| Crystal | Space group | Case | Method | Result | measured |
|---|---|---|---|---|---|
| CuHgBe5AlTe8 | P-42m | H interstitial | the study of a defect (r²SCAN, against HSE06's band edges) | defect formation energy (DFE) with E_F at the center of the band gap, under defect-favoring growth conditions 1.50 eV | - |
| V2SiTe4 | P-1 | - | r²SCAN+rVV10 | mass per unit volume 6.26 g/cc; decomposition energy ΔE_d (compound minus competing phases) 67 meV/atom; cohesive energy per atom 3.94 eV/atom | - |
| (CO2)2(SO3) | P2_1 | (110) surface | r²SCAN+rVV10 | surface energy 0.13 J m-2 | - |
| HfZr2O6 | P2_1/c | - | r2SCAN | net magnetization 0.00 μB per atom | - |
| AgCdInSe3 | Cm | - | r²SCAN+rVV10 | shear modulus G 12 GPa; Young's modulus E 35 GPa | - |
| (10-3) K7La5H2O10 surface | C2/m | - | r2SCAN | surface energy 0.47 J m-2 | - |
| Ba13Ta16O48 | P-6m2 | - | r2SCAN | E_f -3.08 eV/atom | - |
| CsTi9Al2Bi3 | P-3m1 | - | r²SCAN+rVV10 | shear modulus G 21 GPa; Young's modulus E 56 GPa | - |
| KTaAs2 | R-3m | - | r2SCAN | mass per unit volume 6.50 g/cc; decomposition energy ΔE_d (compound minus competing phases) 85 meV/atom; cohesive energy per atom 4.17 eV/atom; D(E_F) 0.26 per eV per atom | - |
| K2PbSi3O9 | P63/m | - | r2SCAN | B_0 72 GPa | - |
| KSiF5 | Cm | - | HSE06 | calculated band-gap energy 7.93 eV | - |
| Co2Ni2Pt | I4/mmm | - | r2SCAN | largest local moment 2.08 Bohr magnetons; spontaneous magnetization 1.13 T; absolute spin polarisation at the Fermi level 55 %; magnetic energy difference ΔE = E_other − E_FM (lowest-energy other order) 24 meV per magnetic atom | - |
| YCu16In8B7Se32 | P-4 | temperature: 300 | r2SCAN | κ_L along c at 300 K (r2SCAN-BTE) 1.01 W/(m K) | - |
| (02-21) LiCuZnTe2 surface | R3m | - | r2SCAN | surface energy 0.26 J m-2 | - |
| (20-21) Na2Ag3MgTe4 surface | P-3m1 | - | r2SCAN | surface energy 0.33 J m-2 | - |
| ThBi2 | Pnma | - | r²SCAN+rVV10 | average volume per atom 31.9 Å³/atom | ThBi2 (P4/nmm): volume = 31.27 Å³/atom (diffraction) |